Calculated properties

When tetragonal Sr<sub>2</sub>BiH (P4/nmm) is calculated with DFT-HSE06, the computed band gap is 0.00 eV.

When rhombohedral MnNi<sub>4</sub>Ga<sub>3</sub> (R-3m) is calculated with DFT-r2SCAN, the shear modulus is 53 GPa and the Young's modulus is 144 GPa.

When orthorhombic ScPd<sub>2</sub>Sn<sub>2</sub> (Pmmn) is calculated with r²SCAN+rVV10, the shear modulus is 32 GPa and the Young's modulus is 88 GPa.

When monoclinic Na<sub>2</sub>AgF<sub>4</sub> (P2<sub>1</sub>/c) is calculated with DFT-r2SCAN, the density is 4.03 g/cm³, the energy above competing phases is -12 meV/atom and the cohesive energy is 3.49 eV/atom.

When monoclinic K<sub>2</sub>Mo<sub>3</sub>O<sub>10</sub> (potassium trimolybdate) (C2/c) is calculated with DFT-HSE06, the computed least direct gap is 4.85 eV.

In the lab, IrGe (Pnma) shows a volume of 15.37 Å³/atom (diffraction). When orthorhombic IrGe (Pnma) is calculated with DFT-PBEsol, the volume is 15.4 Å³/atom.

When tetragonal Ba<sub>24</sub>HfSn<sub>7</sub>O<sub>40</sub> (I-4m2) is calculated with DFT-HSE06, the net magnetic moment is 0.00 μB/atom.

When rhombohedral Ta<sub>4</sub>Nb<sub>3</sub>Co<sub>6</sub> (R-3m) is calculated with DFT-r2SCAN, the net magnetic moment is 0.00 μB/atom.

We ran G₀W₀@r²SCAN (with r²SCAN's spin-orbit coupling added) on orthorhombic Na<sub>2</sub>ZnI<sub>4</sub> (Pnma) and found that its computed least direct gap by G0W0 with spin-orbit coupling is 5.19 eV and its computed excess of the least direct gap over the band gap by G0W0 with spin-orbit coupling is 0.00 eV.

When tetragonal Y<sub>2</sub>Ti<sub>2</sub>O<sub>5</sub>S<sub>2</sub> (YTOS) (I4/mmm) is calculated with DFT-r2SCAN, the bulk modulus is 142 GPa.

When Co on the B site (CoB) in hexagonal boron nitride is calculated with the study of a defect (r²SCAN+rVV10, against HSE06's band edges), the defect's formation energy in mid-gap, under the growth that favours it is 4.78 eV.

When tetragonal Ag<sub>2</sub>HgSiTe<sub>4</sub> (102) (I-42m) is calculated with DFT-r2SCAN (remark: on (102), with the saddle 0.25 eV below the gas), the barrier to splitting gaseous H2O in r2SCAN is 0.00 eV.

Experiment gives CdGa2S4 (defect chalcopyrite, I-4) a density of 4.03 g/cm³. We ran DFT-r2SCAN on monoclinic CdGa<sub>2</sub>S<sub>4</sub> (cadmium thiogallate) (C2/m) and found that its density is 3.95 g/cm³ and its cohesive energy is 3.38 eV/atom.

We ran r²SCANh on orthorhombic Cu<sub>2</sub>HgSiS<sub>4</sub> (Pmn2<sub>1</sub>) and found that its formation energy is -0.54 eV/atom.

When trigonal Bi<sub>2</sub>InO<sub>6</sub> (P321) is calculated with DFT-r2SCAN, the density is 8.44 g/cm³, the energy above competing phases is 70 meV/atom, the cohesive energy is 3.85 eV/atom and the states at Fermi level is 0.20 per eV per atom.

When orthorhombic copper zinc silicon selenide is calculated with DFT-PBEsol, the shear modulus is 30 GPa and the Young's modulus is 80 GPa.